Calculated properties

We ran Stillinger-Weber (force field) on ordered ZnS0.4Se0.4Te0.2 (R3m, no. 160) and found that its volume is 23.0 Å³ per atom.
We ran PET-OMat-S (machine-learned potential) on CoAuIn2Al2 (R-3m) (remark: without LO-TO splitting) and found that its maximum zone-center phonon frequency (no LO-TO splitting) is 335 cm⁻¹.
When PbSeSnTe(11-20) surface (R3m, no. 160) (8.7 Å thick layer) is calculated with PET-OMAD-S (machine-learned potential), the γ_surf is 0.30 J/m².
We ran BLYP on HfO4Si(010) surface (Cmmm, no. 65) (9.7 Å thick layer) and found that its electron affinity (EA) is 5.35 eV.
When a slab model of the (010) surface of ordered Hf0.5Zr0.5O2 (thickness ≈ 10 Å, indices referred to the ordered cell, S substituted for the outermost O) is calculated with HSE06@PBE, the computed minimum direct energy gap is 3.828 eV.
When NaKCl2 (R-3m) is calculated with PET-OMat-S (machine-learned potential), the formation energy is -2.01 eV/atom.
When a Si-on-P substitution (Si_P) in GaP (sublattice concentration 1/16) is calculated with LDA, the substitution energy is 1.70 eV.
When ordered ZnSn0.5Ge0.5N2 (Pc, no. 7) is calculated with MACE-MPA-0+D3(BJ) (machine-learned potential), the K0 is 158 GPa.
We ran PBE on Ca2AsCl (P3m1) (under +1.5% of biaxial strain in the (0001) plane (on the ordered crystal's own axes)) and found that its computed widest band gap in the vicinity of the Fermi level is 1.864 eV and its computed gap between the highest occupied and lowest unoccupied levels is 1.864 eV.
When ordered Hf0.6Zr0.4N (Immm, no. 71) is calculated with PBEsol, the volume is 11.5 Å³ per atom.
When AgPd2Ti (Pmmn, no. 59) is calculated with PBE, the a-axis length is 4.619 angstrom, the length of lattice vector b is 5.669 angstrom, the lattice parameter c is 4.823 angstrom, the theoretical density is 9.694 g/cc, the mean nearest-neighbour (NN) spacing is 2.788 angstrom and the separation of the closest pair of atoms is 2.788 angstrom.
When the (001) surface of stishovite (SiO2) (P42/mnm) (8.0 Å film) is calculated with PBE, the VBM depth below vacuum is 6.74 eV. Measurements on SiO2 (amorphous) find an ionisation energy of 9.4 eV.
When In2N3Sc(100) surface (Cmc2_1, no. 36) (10.7 Å thick layer) is calculated with PBE, the γ_surf is 1.28 J/m².
When F substituting for C in HfWCN (P3m1) (1 in 9) is calculated with r²SCAN, the electronic DOS in a window of about ±0.4 eV centered on the Fermi energy is 0.314 states/eV per atom.
When a neutral P vacancy defect (v_P) (next to 1 Al, 1 Ga and 2 In) in ordered In0.5Al0.25Ga0.25P0.75As0.25 (Amm2, no. 38) (32-atom supercell) is calculated with HSE06, the computed widest band gap in the vicinity of the Fermi level is 0.887 eV and the computed gap between the highest occupied and lowest unoccupied levels is 0.000 eV.
We ran PBE on ordered In0.5Al0.5Sb0.5As0.5 (P3m1, no. 156) and found that its formation energy is -0.22 eV/atom.
We ran PBEsol on ordered Sn0.25Ge0.25Si0.5O2 (Imm2, no. 44) and found that its K0 is 236 GPa.
We ran PBE on ordered NiGe0.5Si0.5 (Pmn2_1, no. 31) and found that its electronic DOS in a window of about ±0.2 eV centered on the Fermi energy is 0.285 states/eV per atom.
When an Ag-on-Ru substitution (Ag_Ru) (site 2 of 3) in IrRu5 (P-6m2, no. 187) (dopant: Ag, 5%) is calculated with PBEsol, the electronic DOS in a window of about ±0.4 eV centered on the Fermi energy is 0.912 states/eV per atom.
When a Hf-on-Ta substitution (Hf_Ta) in Si6TaW2 (C2/m, no. 12) (sublattice concentration 1/5) is calculated with PBEsol, the substitution energy is 0.31 eV.
When the (010) surface of Fe3CoNi2 (C2/m) (3.6 Å film) is calculated with r²SCAN (remark: doubtful: it includes the strain energy of another functional's geometry), the γ_surf is 2.48 J/m².
When β-BFe(001) surface (5.9 Å thick layer) is calculated with LDA, the electronic DOS in a window of about ±0.2 eV centered on the Fermi energy is 0.689 states/eV per atom, the spin polarisation in the vicinity of the Fermi level is -47.39 % and the largest on-site spin moment is 1.800 μ_B.
When CSi (P6_3/mmc, no. 194) is calculated with non-SCC DFTB (tight binding), the volume is 11.5 Å³ per atom. When CSi (R3m) is measured, the volume is 10.33 Å³/atom (diffraction).
We ran r²SCAN on a sheet of TiPtSe3Te (Cm) (4 layers) and found that its electronic DOS in a window of about ±0.2 eV centered on the Fermi energy is 0.204 states/eV per atom.